Task: estimate the GGA-PBEsol result for a La dopant on a Pu site in PuGe₃ (space group No. 123) (1 in 8).
Answer: mean density of states in a window of roughly ±0.4 eV centred on E_F 1.124 states/eV per atom, near-E_F spin polarization 9.77 %, total spin magnetic moment of the cell 5.072 μB and highest spin moment of any atom 4.598 μB

Task: estimate the GGA-PBEsol result for a Ga dopant on a Mg site in pyrite-type MgO₂ (1 in 16).
Answer: substitution energy 3.8 eV

Task: estimate the HSE result for chalcopyrite CuAlSe₂ (space group No. 122).
Answer: theoretical largest E_g near the Fermi energy 2.309 eV and theoretical E_gap (HOMO-LUMO) 2.309 eV
When CuAlSe2 (I-42d) is measured, the band gap is 2.67 eV (chalcopyrite).

Q: What does HSE give for KAgCdSe₂ (space group No. 2)?
A: The theoretical largest E_g near the Fermi energy is 2.399 eV and the theoretical E_gap (HOMO-LUMO) is 2.399 eV.

Q: What does Stillinger-Weber (force field) give for Hg4Zn6SeSTe8 (space group Cm)?
A: The cell volume per atom is 29 Å^3/atom.

Task: estimate the HSE result for a Li dopant on a Ga site (8-fold site) in CaRhGa₃ (space group No. 107) (1 in 15).
Answer: mean density of states in a window of roughly ±0.4 eV centred on E_F 0.413 states/eV per atom

Task: estimate the r²SCAN result for ScNi₂Zn₁₀ (space group No. 2).
Answer: length of lattice vector a 4.958 Å, cell parameter along the b axis 6.531 Å and unit-cell parameter c 6.572 Å

Task: estimate the HSE result for the (100) surface of PdAgO2 (space group C2/m) (11.5 Å film).
Answer: γ_surf 0.9 J m-2

Task: estimate the DFT-LDA result for a neutral Al vacancy (site 3 of 6) in GaAl₃As₄ (space group No. 160) (48-atom cell, from the pure elements) (remark: doubtful: it includes the strain energy of another functional's geometry).
Answer: formation energy 4.2 eV

Task: estimate the vdW-DF2 result for a N dopant on an O site in BiGaO₃ (space group No. 148) (1 in 24) (remark: doubtful: it relaxed to a cell whose proportions differ from the given one's by over 8%).
Answer: substitution energy 4.8 eV

Task: estimate the r2SCAN+D3(BJ)-ATM result for the neutral Sb self-interstitial in Ga₂Al₃Sb₅ (space group No. 119) (30-atom cell, from the pure elements) (remark: doubtful: it includes the strain energy of another functional's geometry).
Answer: formation energy 3.8 eV

Q: What does GGA-PBEsol give for N substituting for O in BaMnCO3F2 (space group P63/m) (1 in 18)?
A: The substitution energy is 2.7 eV.

Task: estimate the GW (G0W0 from PBEsol) result for a nanosheet of TeO₃ (space group No. 12) (1 layer).
Answer: theoretical bandgap 6.2 eV
Experiment gives bulk TeO3 (VF3-type rhombohedral (phase I, beta-TeO3), R-3c) a band gap of 3.25 eV (powder).

Q: What does r²SCAN give for the (100) surface of Co3Ga2Ge2 (space group Immm) (5.8 Å film)?
A: The nearest-neighbor distance averaged over all atoms is 2.359 Å, the slab thickness between the outermost nuclei is 4.432 Å and the minimum interatomic distance is 2.271 Å.

Task: estimate the PET-MAD-S 1.6 (machine-learned potential) result for V₃Pd₆Cu₂Ag (space group No. 65).
Answer: enthalpy of formation -0.2 eV atom⁻¹

Task: estimate the r²SCAN result for a neutral Ti vacancy in TiMo2SiC4 (space group P3m1) (32-atom cell).
Answer: average outward relaxation of the first-neighbor shell around the defect 0.058 Å and largest displacement of a host atom 0.197 Å